Computed values

Crystal; Symmetry; Theory; Least direct gap by evGW0 [eV]; experimental value
Mg19GeSe6S14; I4/m; evGW0 from r²SCAN; 3.81; -
α-CsCl; Pm-3m; evGW0 from r²SCAN; 8.74; band gap = 8.3 eV
Al2Si2B2O5N2(PO4)(OH); P1; evGW0 from r²SCAN; 7.22; -
Mg9Zn2As4Te5; R-3m; evGW0 from r²SCAN; 2.31; -
WSi2N4; P63/mmc; evGW0 from r²SCAN; 3.21; -
Cs4Ni2Te5S; P1; evGW0 from r²SCAN; 1.38; -
CsGaGe4Se10; I-4; evGW0 from r²SCAN; 3.86; -
Na3LiWO5; P-1; evGW0 from r²SCAN; 6.38; -
HgZn11Ga4S16Cl4; P-4; evGW0 from r²SCAN; 3.56; -
AlSi3C3N; P3m1; evGW0 from r²SCAN; 5.40; -
CaO; -; evGW0 from r²SCAN; 7.28; smallest direct gap = 6.88 eV (NaCl structure, 2 K, at X)
Mg2ZnO3; Immm; evGW0 from r²SCAN; 6.69; -
SrMg2N2; P-3m1; evGW0 from r²SCAN; 3.51; -
Li2SrCdAs2; P3m1; evGW0 from r²SCAN; 1.23; -
NaLi2Sb; Fm-3m; evGW0 from r²SCAN; 3.09; -
Ca2BeZn3P4; C2/m; evGW0 from r²SCAN; 1.77; -